First-principles data

PW91 predicts that Cs2PtC2 (P-3m1) has a computed energy band gap of 1.28 eV.
PBE gives Al2PAs (P3m1) a computed energy band gap of 1.69 eV.
In experiments on unstrained GaSb (ZnS type, F-43m), the band gap is 0.7 eV (298 K). PBE0 predicts that zinc-blende GaSb (F-43m) (+1.5% biaxial strain in the (001) plane) (remark: doubtful: the run may have ended in a false, metastable or unconverged electronic or spin state) has a computed energy band gap of 0.00 eV.
PBE predicts that Sn2Si3CGe4 (R3m, #160) ((0001)-plane biaxial strain: +3%) has a computed energy band gap of 0.00 eV.
In experiments on unstrained LaYS3 (P21/m), the band gap is 2.0 eV (at an unstated temperature). HSE06@PBE predicts that LaYS3 (P3m1) (+0.5% uniaxial strain along [11-20]) has a computed energy band gap of 3.13 eV.
Experiment gives Cd0.5Zn0.5S0.5Se0.5 (wurtzite, P63mc) a band gap of 2.43 eV (film, 300 K, optical transmission). HSE06 predicts that CdZnSSe (P3m1, #156) has a computed energy band gap of 1.63 eV.
AM05 gives RuAg (Cmmm, #65) a computed energy band gap of 0.00 eV.
In the lab, AlN (2H, P63mc) shows a band gap of 6.2 eV (300 K). HSE06@PBE predicts that layered hexagonal AlN (P63/mmc) has a computed energy band gap of 4.67 eV.
WC predicts that WGeSi (I4mm, #107) has a computed energy band gap of 0.00 eV.
PBE predicts that Li4MnCo3O8 (R-3m) (-3% biaxial strain in the (0001) plane) has a computed energy band gap of 0.00 eV.
HSE06@PBE predicts that SnGe3S2Se2 (Pm, #6) ((001) biaxial strain, ε_∥ = +1.6%, ε_⊥ = 0) has a computed energy band gap of 1.39 eV.
When unstrained Y2O3 (Ia-3) is measured, the band gap is 5.6 eV (approximate value). HSE06@PBE predicts that A-type yttrium oxide ((0001) biaxial strain, ε_∥ = +1%, ε_⊥ = 0) has a computed energy band gap of 5.82 eV.
HSE06@PBE gives NaBH4 (P42/nmc) (started as P-421c) a computed energy band gap of 7.42 eV.
PBE predicts that AuPbO2 (P63/mmc, #194) (under uniaxial strain of +1.6% in the [0001] direction, other dimensions fixed) has a computed energy band gap of 0.00 eV.
GW (G₀W₀@PBE) gives CuPt-ordered Ga0.5Al0.5As a computed energy band gap of 1.68 eV.
LDA predicts that Na2AgAsI6 (Fm-3m, #225) (external pressure of 2 GPa) has a computed energy band gap of 0.00 eV.
In the lab, unstrained LaAlO3 (R-3c) shows a band gap of 5.6 eV (single crystal, optical measurement). HSE06+D3(BJ) predicts that rhombohedral lanthanum aluminate (+1% uniaxial deformation along [0001]) has a computed energy band gap of 5.50 eV.
In experiments on unstrained SiO2 (phase not stated), the band gap is 9.0 eV (indirect). HSE06@PBE predicts that silica (SiO2) (Cc, #9) (-3.6% uniaxial deformation along [010]) has a computed energy band gap of 7.63 eV.
PBE gives Au3Cu3Bi2 (Amm2, #38) (lattice fixed to that of Au3Cu3Sn2) a computed energy band gap of 0.00 eV.
PBEsol predicts that potassium metaphosphate (KPO3) (R3m, #160) (external pressure of 2 GPa) has a computed energy band gap of 2.99 eV.
PBEsol gives ordered WSi1.5Ge0.5 (Amm2, #38) ((001)-plane biaxial strain: +1.6%) a computed energy band gap of 0.00 eV.
When GeS2 (amorphous) is measured, the optical gap is 3.07 eV. LDA predicts that GeS2 (P42/nmc) has a computed energy band gap of 0.84 eV.
As measured, InSe (P63/mmc) has a band gap of 1.34 eV (12 K, photoluminescence). PBEsol+D3 predicts that β-indium monoselenide has a computed energy band gap of 0.38 eV.
Experimentally, In0.5Ga0.5N (alloy, wurtzite, P63mc) has a band gap of 1.75 eV (film, 295 K, optical absorption). TPSS predicts that InGaN2 (P4/mmm) (at 10 GPa) has a computed energy band gap of 0.00 eV.